First-principles data

Formula; Space group; System; Method; Remark; Result; experiment
orthorhombic lithium metasilicate; Cmc21, orthorhombic; -; vdW-DF3-opt2; -; V/N 9.8 Å³/atom; volume = 9.84 Å³/atom (diffraction)
KEuGeS4; P21; -; optB86b-vdW; -; μ_spin(Eu) 6.40 μB; -
β-sodium disulfide; -; -; r2SCAN meta-GGA; -; formation energy -1.02 eV/atom; formation enthalpy = -398 kJ/mol (powder, 298.15 K, experimental value quoted from the National Bureau of Standards tables)
rock-salt barium sulfide; -; -; DFT-LDA; -; electronic dielectric constant 5.13; electronic permittivity = 4.5 (rock-salt)
ZrSi2; Cmcm; -; r2SCANh; perhaps far from converged in the k-mesh; "elastic constant C33 312 GPa; elastic constant C44 114 GPa; elastic constant C66 119 GPa"; -
CdCl2-type nickel iodide; R-3m, rhombohedral; -; PBE+U; -; formation energy -0.20 eV/atom; formation enthalpy = -90 kJ/mol (trigonal, 298 K)
chalcopyrite CuAlS2; I-42d; -; revTPSS; -; "cell length a 5.297 Å; cell length c 10.492 Å"; a = 5.323, c = 10.44 Å (chalcopyrite, 298 K)
LaPt; Cmcm; -; LAK; -; formation energy -1.29 eV/atom; formation enthalpy = -199 kJ/mol (298 K, high temperature calorimetry)
body-centered cubic vanadium; -; -; vdW-DF2; -; total magnetic moment per atom 0.00 μ_B/atom; -
hydroxyl topaz (Al2SiO6H2); Pnma, orthorhombic; -; r2SCAN meta-GGA; -; "cell length a 8.957 Å; length of lattice vector b 8.529 Å; cell length c 4.669 Å"; -
A15 trivanadium silicide; -; -; LAK; in its own antiferromagnetic order; total magnetic moment per atom 0.00 μ_B/atom; -
orthorhombic Cd4P2I3; Pbca, orthorhombic; -; HSEsol; -; formation energy -0.42 eV/atom; -
tetragonal Sn2ZnK2Se6; P4/ncc, tetragonal; -; revPBE; it relaxed far from the starting structure; V/N 35.5 Å³/atom; volume = 29.55 Å³/atom (293 K, diffraction)
diopside (calcium magnesium metasilicate); -; -; r2SCAN+D4; -; theoretical minimum vertical gap between the valence and conduction bands 6.02 eV; -
ZrPd; Cmcm; -; HSE06 hybrid DFT; -; "cell length a 3.312 Å; length of lattice vector b 10.387 Å; cell length c 4.390 Å"; -
tetragonal Ru2Ge3; -; -; PBE+D3; -; formation energy -0.39 eV/atom; -
NbNi3; Pmmn; -; r2SCAN meta-GGA; -; V/N 12.1 Å³/atom; volume = 12.32 Å³/atom (diffraction)
huanzalaite (magnesium tungstate); -; -; BLYP, under hydrostatic pressure; -; bulk modulus B 124 GPa; bulk modulus = 160 GPa (wolframite, powder, high-pressure x-ray diffraction)
L12 Pt3Lu; -; -; MACE-MPA-0 (a learned potential that was trained on PBE), at its own relaxed structure and not DFT's; -; V/N 17.1 Å³/atom; volume = 16.33 Å³/atom (diffraction)
triclinic NaSi3BO8; P-1, triclinic; -; SCAN; -; formation energy -2.88 eV/atom; -
orthorhombic ZnErCsSe3; Cmcm, orthorhombic; -; SCAN; -; V/N 29.7 Å³/atom; volume = 29.45 Å³/atom (153 K, diffraction)
olivine-type beryllium aluminate; -; -; r2SCAN0; -; "cell length a 9.338 Å; length of lattice vector b 5.436 Å; cell length c 4.395 Å"; a = 9.415, b = 5.481, c = 4.428 Å (diffraction, on the paper's own axes)
tetragonal lithium hydroxide; P4/nmm, tetragonal; geometry optimized at the r²SCAN+rVV10 level; AFQMC; -; cohesive energy (Ec) 3.93 eV/atom; cohesive energy = 1111.1 kJ/mol (standard enthalpy of atomisation at 298 K)
orthorhombic cesium hydroxide; Cmc21, orthorhombic; -; vdW-DF2; -; V/N 20.6 Å³/atom; -